First-principles data

[MACE-MPA-0+D3(BJ) (machine-learned potential)] CaAgPO4 (Cmcm) (remark: without LO-TO splitting): highest zone-center phonon = 1028 cm⁻¹
[MACE-MPA-0 (machine-learned potential)] GaBAs2 (R3m, no. 160) (remark: without LO-TO splitting): highest zone-center phonon = 383 cm⁻¹
[PET-OMat-S (machine-learned potential)] TiZrPb2O6 (P4mm, no. 99), biaxial ε∥ = +2.4%, (001) plane (remark: without LO-TO splitting): highest zone-center phonon = 776 cm⁻¹
[GFN1-xTB (tight binding)] anatase TiO2 (I41/amd), +1.2% uniaxial strain along [001] (remark: without LO-TO splitting): highest zone-center phonon = 540 cm⁻¹; vs lab value: unstrained TiO2 (anatase, I41/amd): highest zone-centre phonon 639 cm⁻¹ (powder, Raman)
[DFT (PBEsol)] bct C (I4/mmm) (remark: without LO-TO splitting): highest zone-center phonon = 1326 cm⁻¹; vs lab value: C (diamond, Fd-3m): highest zone-centre phonon 1332 cm⁻¹ (single crystal, Raman)
[DFT (PBEsol)] AlIn2Sb2As (P3m1, no. 156), biaxial ε∥ = +2.4%, (0001) plane (remark: without LO-TO splitting): highest zone-center phonon = 338 cm⁻¹
[vdW-DF-cx] WO3 (Pm-3m, no. 221), [001] axis strained uniaxially by -3% (remark: without LO-TO splitting): highest zone-center phonon = 724 cm⁻¹
[DFT (PBEsol)] Al2CuRh (P4/mmm, no. 123) (remark: without LO-TO splitting): highest zone-center phonon = 368 cm⁻¹
[DFT (PBE)] TiSSe, freestanding sheet (remark: without LO-TO splitting): highest zone-center phonon = 359 cm⁻¹
[r²SCAN+rVV10] TaLuO4 (Pnc2, no. 30) (remark: doubtful: it relaxed to a cell whose proportions differ from the given one's by over 8%; without LO-TO splitting): highest zone-center phonon = 809 cm⁻¹
[rVV10] PdZrS4 (P2/m, no. 10), biaxial ε∥ = +2.4%, (100) plane (remark: without LO-TO splitting): highest zone-center phonon = 311 cm⁻¹
[r²SCAN+D3(BJ)-ATM] Al2GaInN4 (I-4, no. 82), [100] axis strained uniaxially by -1.2% (remark: without LO-TO splitting): highest zone-center phonon = 729 cm⁻¹
[SevenNet-0 (machine-learned potential)] Zn4Cd3O7 (Imm2, no. 44) (remark: without LO-TO splitting): highest zone-center phonon = 499 cm⁻¹
[MACE-MPA-0 (machine-learned potential)] Al6P5As (P3m1, no. 156) (remark: without LO-TO splitting): highest zone-center phonon = 445 cm⁻¹
[PET-MAD-S 1.6+D3(BJ) (machine-learned potential)] Sb2Te3 (R-3m, no. 166), biaxial ε∥ = +2%, (0001) plane (remark: without LO-TO splitting): highest zone-center phonon = 173 cm⁻¹; vs lab value: unstrained Sb2Te3 (rhombohedral, R-3m): highest zone-centre phonon 165 cm⁻¹ (Raman spectroscopy)
[MACE-MPA-0 (machine-learned potential)] Sn2SrCaO6 (I-42m, no. 121) (remark: without LO-TO splitting): highest zone-center phonon = 726 cm⁻¹